DFT results

| Crystal | Symmetry | System | measured | Theory | Remark | Result |
|---|---|---|---|---|---|---|
| Si(001)-2×1 surface with a single subsurface Ge atom beneath the reactive site, otherwise clean | - | reaction H* + H* → H2(g) (recombinative desorption) at neighbouring atoms of two dimers in one row (Si-H and Si-H), cell cross-section 2.36 nm² parallel to the surface | - | HSE06-D3(BJ)//r2SCAN+rVV10 | not checked against measurements; a bare dimer is flat rather than buckled in some state; includes a rearrangement after desorption | energy of desorption of the gaseous product -0.23 eV |
| B4 Rh4 Y1 | #137 | cell and coordinates from the r²SCAN meta-GGA | - | GGA-PBEsol | - | ⟨vF⟩ 3.71 ×10⁵ m/s |
| gaseous bis(tert-butylamino)silane (SiH2(NHtBu)2) | - | C atom (bonded to N and 3 C; one of 2 alike), free gas-phase molecule | - | r2SCAN ΔSCF on r2SCAN+rVV10 geometries | - | vacuum-referenced C 1s core-level binding energy calibrated against one experimental peak 291.38 eV; ΔEB(C 1s) relative to C bound to 4 H in CH4(g) 0.54 eV; initial-state contribution to the C 1s core-level shift relative to C bonded to 4 H in gas-phase CH4 1.74 eV; C 1s final-state shift (screening part only) vs. C bonded to 4 H in CH4(g) -1.20 eV |
| ordered Mg0.125Zn0.875Se | #216 | Ti(Mg), atomically ordered alloy | - | DD-RSH-CAM | less sure for a partly filled d or f shell; this method missed its lab check | (2+/+) thermodynamic transition level above the valence band edge 0.37 eV; (2+/+) thermodynamic transition level below the conduction band edge 2.83 eV; (+/0) thermodynamic transition level above the valence band edge 1.71 eV; donor ionization energy (+/0) 1.50 eV |
| non-crystalline Si3N4 functionalized with NH2 at 4.3 groups/nm² and NH at 4.3 groups/nm² | - | O atom (in a molecule with no bond to the surface; bonded to H and C; donating an H bond to N) of intact adsorbed HCOOH, surface concentration Γ = 0.86 nm⁻² | - | r2SCAN+rVV10 | one small patch, and a learned potential made the glass; the surface is metastable, as it has a lower form | d(O–H) 1.06 Å; d(O–C) 1.30 Å; donated H-bond length (H···N) 1.51 Å; height h above the top non-H atom of the adsorbate-free slab 0.1 Å |
| wurtzite GaN with Zn on 12.5% of the cation sites and Sn on 12.5% of the cation sites | - | stress-free, one quasi-random Ga36Zn6Sn6N48 cell | - | r2SCAN+rVV10 | - | theoretical density 6.268 g/cm3; ω_eff,⊥ of the polar phonons (⊥ c) 520 1/cm; effective frequency of polar phonons polarized along c 493 1/cm |
| H interstitial in amorphous In-Ga-Zn-O (In:Ga:Zn = 2:1:1) | - | sample size 32 (sites that can act as electron traps), Fermi level at EC | - | r²SCAN | a learned potential made the glass | fraction of sites with stable charge state +1 100 % |
| NO on Ru(10-11) | - | 0.93 nm² of surface per periodic cell | - | RPBE//rev-vdW-DF2 | - | integral adsorption energy per adsorbate at 11.9 nm⁻² (negative if bound) -1.98 eV; integral adsorption energy per adsorbate at 13.0 nm⁻² (negative if bound) -1.86 eV; integral adsorption energy per adsorbate at 15.1 nm⁻² (negative if bound) -1.59 eV |
| amorphous InGaZnO4 | - | O atom (bonded to 2 In and 1 Ga; 3.51 Å from the defect) at an O vacancy holding two H (charge 0; as two H on metals; the missing O was bonded to 3 In and 1 Zn; nearest metals In at 1.8 Å, Zn at 2.0 Å, In at 2.2 Å, In at 2.6 Å and Ga at 3.5 Å) | - | r²SCAN | not checked against measurements; a learned potential made the glass; includes a lasting rearrangement of the glass; with the core hole its sign may differ | O 1s binding energy shift without final-state effects, relative to the O average in the defect-free film -0.33 eV; O 1s BE shift (initial state only, same atom, defective minus pristine) -0.23 eV |
| the reaction SiH3Cl* → SiH2Cl* + H* on Si-terminated HfSi(210) (axes b < c < a) | - | - | - | rev-vdW-DF2 | this method missed its lab check; it probably has a faster way to split | energy barrier for the surface reaction from the adsorbed initial state 0.27 eV; apparent activation energy relative to the gas-phase reactant -1.32 eV |
| monoclinic P21/c ZrO2 | - | in-plane cell vectors of the polar phase's (001) plane scaled by -3% biaxial strain, own orientation of lowest energy | - | GGA-PBEsol | not checked against measurements | smallest of the three pseudocubic lattice parameters 4.899 Å; middle pseudocubic lattice parameter 5.099 Å; longest pseudocubic lattice constant 5.416 Å |
| single Co atom on free-standing graphene with a V4 pore formed by removing a C atom together with its three nearest neighbours, 6 rim atoms each capped by one H | - | - | - | HSE06+rVV10 on r2SCAN+rVV10 geometries | the same calculation in r2SCAN+rVV10 missed its lab check | adsorption energy at the most stable site, relative to the isolated atom (positive = bound) 1.56 eV; energy at the top of the pass-through barrier, relative to the atom far from the sheet -0.57 eV; energy change from an adatom on the pristine sheet to the most stable site -1.28 eV; saddle-point energy for permeation through the sheet, relative to an adatom on the pristine sheet -0.29 eV |
| ordered Hf0.5Zr0.5O2 | #7 | Va(O), 2Hf+2Zr-coordinated O site (mean 2.19 Å), net spin polarization 1 μB in the +1 charge state and 0 μB in the 0 charge state, +1 state taken in its metastable configuration | - | HISS | - | mass-weighted atomic displacement between the relaxed +1 and 0 charge states 2.80 amu^½ Å; largest shift in atomic position between the relaxed +1 and 0 charge states 0.11 Å |
| gas-phase reaction TaCl5(PMe3) → TaCl5 + PMe3 | - | - | - | a collision-limit estimate on ωB97M-V//PBE0-D3(BJ) | not checked against measurements | common logarithm of an upper bound on the high-pressure-limit rate constant in s⁻¹ at 200 °C 3.4; common logarithm of an upper bound on the high-pressure-limit rate constant in s⁻¹ at 300 °C 5.9; common logarithm of an upper bound on the high-pressure-limit rate constant in s⁻¹ at 400 °C 7.7 |
| GaN(0001), with three F for every four top Ga atoms | - | reaction Ga* + F* + HCl(g) → GaCl* + HF(g) at a top Ga atom (originally bonded to 3 N and 3 F), simulation cell with a 1.40 nm² cross-section parallel to the surface | - | r2SCAN+rVV10 | not checked against measurements; the polar slab has an unscreened field | reaction energy of ligand uptake -0.45 eV |
| 4H-SiC (P63mc) with As on 2.08% of the C sites (1.0×10²¹ cm⁻³) | - | periodic array of neutral dopants, site beside 4 Si (hexagonal), at the undoped r2SCAN lattice, site symmetry 3m, no spin-orbit coupling | - | TASK on r2SCAN geometries | not checked against measurements; another form is close in energy, and other methods may prefer it | impurity scattering potential for electrons (rms matrix element times cell volume) at q = 1.18 Å⁻¹ and 0.00 eV from the conduction band edge 76 eV Å³ |
| Si(111), with one H on each top Si atom | - | etch step (*Si)GeH3 → *SiH + GeH2(g) (GeH2 leaving), 1.15 nm² cell | - | r2SCAN+rVV10 | this method missed its lab check on desorption | net reaction energy after product desorption 2.29 eV |
| SiHI2 + H2O abstraction channel of the gas-phase SiH2I2 + OH reaction | - | - | - | CCSD(T)//ωB97X-D3(BJ) | - | molar reaction enthalpy ΔrH at T = 298 K -128.8 kJ mol⁻¹ |
| SiO2 on (110) silicon | - | O atom (bonded to 2 Si at 1.61 Å with an angle of 152°; 2.2 Å from the defect's centre; 2.2 Å into the amorphous SiO2 from the interface) at an O vacancy (charge 0; 0.2 Å into the amorphous SiO2 from the interface) in a stack | - | HSE | one small model of the interface | IAO atomic charge of oxygen in the electronic ground state -0.91 e |
| amorphous In-Ga-Zn oxide (In:Ga:Zn = 1:3:6) | - | Ga atom (neighbours O at 1.85, 1.86 and 1.86 Å; nearest metal Zn at 2.72 Å; 1.78 Å from the defect) with the most spin in its sphere at an O vacancy (charge +1; the missing O was bonded to 1 Ga and 2 Zn; nearest metals Zn at 1.6 Å, Ga at 1.8 Å, Zn at 2.4 Å, Zn at 2.6 Å and Ga at 2.8 Å) | - | r²SCAN | not checked against measurements; a learned potential made the glass; this method's Ga and In couplings were 30 to 70% too small in two measured radicals; the isotropic part lacks core polarization; this form is never the stable one in HSE06 | ⁶⁹Ga Fermi-contact hyperfine constant 1668 MHz; ⁶⁹Ga hyperfine tensor eigenvalue closest to zero 1597 MHz; intermediate-magnitude ⁶⁹Ga A-tensor principal component 1597 MHz; principal value of A(⁶⁹Ga) with the largest magnitude 1810 MHz |
| Mo3Al | Pm-3n | Mg on Al's site | - | r2SCAN + defect scattering theory | not checked against measurements | dρ_0/dc (c → 0) 0.927 μΩ cm per at.% |
| solute Cl at the Mo(110)/bcc-Ta(110) CSL heterointerface | - | areal solute density 1/0.63 nm⁻², commensurate 9:8 surface cells, θ = 19.5°, ε(Ta) = 1.1%, 1.1% | - | GGA-PBEsol | not checked against measurements; an idealized interface, with no sites tried inside the Ta; an atom of the conductor has entered the other material | ΔE_seg for the most stable segregation site, bulk Mo substitutional reference (negative = attractive) -1.65 eV |
| Co1 Si2 | #225 | (3 1 1) surface, outer planes as cut: Si/Co/Si/Si at depths of 0.0/0.4/0.8/1.6 Å | Co1 Si2 (Fm-3m): work function 4.77 eV (photoemission in ultrahigh vacuum) | rev-vdW-DF2 | not checked against measurements | electron work function 5.06 eV |
| gas-phase dissociation ZnMeBr⁻ → ZnMe + Br⁻ | - | - | - | ωB97M-V//ωB97X-D3(BJ) | not checked against measurements | reaction energy for dissociation at 0 K 1.09 eV |